DFT results

crystal, space group, case, measured, functional, remark, result
Si6Ti2W, No. 21, -, -, r2SCAN meta-GGA, -, electronic density of states near the Fermi level (within about 0.2 eV) 0.261 states/eV per atom
Al3Au2, No. 164, cell parameters taken from Pt2Al3, -, DFT (PBEsol), -, electronic density of states near the Fermi level (within about 0.2 eV) 0.238 states/eV per atom; direction-averaged Drude plasma frequency 6.320 eV; Drude plasma frequency for light polarized in the basal plane 6.645 eV; intraband plasma frequency ω_p (E ∥ c) 5.613 eV; mean ρ_0 × λ over crystal directions 13.14 10⁻¹⁶ Ω m²; in-plane ρ_0 × λ (⊥ c) 11.95 10⁻¹⁶ Ω m²
LaBiRuAlO6, R3, -, -, r²SCAN+D3(BJ), -, volume 12 Å^3/atom
F2Ge4KMg2NaO10, No. 12, -, -, DFT (PBEsol), -, static dielectric constant κ 7
CsCl-type IrSc, -, -, volume 16.48 Å³/atom (diffraction), PET-OMAD-S (machine-learned potential), -, volume 16 Å^3/atom
RhRu, No. 187, -, -, r2SCAN meta-GGA, -, ρ_calc 12.45 g/cm3; nearest-neighbor distance averaged over all atoms 2.657 Å; unit-cell edge length a 2.703 Å; c-axis lattice parameter 4.300 Å; average of the 12 shortest interatomic distances from the Rh site 2.680 Å
S5SeZr3, No. 8, cell parameters taken from Sn3S5Se, -, rVV10, -, softest optical mode frequency at q = 0 (negative if unstable) 58.37 cm⁻¹
WSnO4, Pnna, "+2.25% biaxial strain in the (100) plane, other dimensions held", "unstrained WSnO4 (β, cubic, P213): band gap 2.6 eV", DD-RSH-CAM, doubtful: the cell may not be fully relaxed, theoretical minimum direct energy gap 3.063 eV
BeGe2N4Zn, No. 82, -, -, DFT (PBEsol), -, formation energy per atom -0.5 eV/atom
F6Ga2Pd, No. 225, -, -, DD-RSH-CAM, -, theoretical energy band gap 3.9 eV
AlAs2Ga3P2, No. 156, at 4 gigapascals, -, r²SCANh, -, theoretical minimum direct energy gap 1.943 eV
CsMgAgSe2, Cmme, on the lattice of CsMgAgS2, -, r2SCAN meta-GGA, -, direction-averaged optical dielectric constant 4.825; mean long-wavelength refractive index 2.197
orthorhombic tridymite (silica), No. 20, at 4.5 gigapascals, "SiO2 (amorphous, fused silica) at ambient pressure: band gap 9.0 eV (298 K)", RS-DDH, -, theoretical energy band gap 10.2 eV
CuSnTe2, No. 166, -, -, DFT (PBEsol), -, formation energy per atom -0.1 eV/atom
CGe3, No. 186, -, -, PET-MAD-S 1.6 (machine-learned potential), -, second-order elastic constant C44 52.41 GPa; ν_H 0.242; Vickers hardness (empirical model) 8.960 GPa; longitudinal sound velocity v_l (polycrystalline) 5.583 km s⁻¹; transverse acoustic velocity v_T in polycrystalline form 3.255 km s⁻¹; Debye temperature Θ_D from the average sound velocity 417.7 K
Ga4HfPt2Zr, No. 38, -, -, HSE06 hybrid DFT, -, "electronic density of states near the Fermi level (within about 0.4 eV) 0.298 states/eV per atom; G_H 71.23 GPa; Hill-averaged Young's modulus 185.8 GPa; maximum zone-centre phonon frequency ω_max of the modelled cell 254.8 cm⁻¹; energy of mixing ΔE_mix (reference states: ZrPtGa2 and HfPtGa2, both in space group Cmcm) -0.773 meV per atom; ν_H 0.304"
Ba2LaTaS6, R-3, -, -, HSE06 hybrid DFT, -, softest optical mode frequency at q = 0 (negative if unstable) 46.81 cm⁻¹
AuS2Y, No. 10, -, -, mBEEF, -, volume 24 Å^3/atom
Ba2LaO6Ta, No. 148, "biaxial ε_∥ = -1%, (0001) plane", -, r2SCAN meta-GGA, -, unit-cell edge length a 6.095 Å; c-axis lattice parameter 14.97 Å; ρ_calc 7.142 g/cm3; nearest-neighbor distance averaged over all atoms 2.175 Å; shortest bond length from O to its first coordination sphere 1.997 Å; maximum distance from O to its first-shell neighbors 1.997 Å
Mg2SiO4 (magnesium orthosilicate), No. 164, -, "Mg2SiO4 (forsterite): refractive index 1.67 (at 589 nm, single value for birefringent crystal); Mg2SiO4 (forsterite, Pnma): size of the birefringence 0.035 (at 589 nm, gamma minus alpha)", DFT-LDA, -, direction-averaged optical dielectric constant 2.831; mean long-wavelength refractive index 1.683; birefringence (n_e − n_o) 0.023
BeCsP, No. 187, -, -, r2SCAN meta-GGA, doubtful, electron effective mass 0.34 mₑ
InPdSn, No. 65, -, -, optB86b-vdW, -, electronic density of states near the Fermi level (within about 0.2 eV) 0.371 states/eV per atom
chalcopyrite CdGeAs2, I-42d, -, -, vdW-DF3-opt1, -, volume 25 Å^3/atom
AlB2-type yttrium disilicide, -, -, volume 17.71 Å³/atom (diffraction), DFT (PBEsol), -, volume 19 Å^3/atom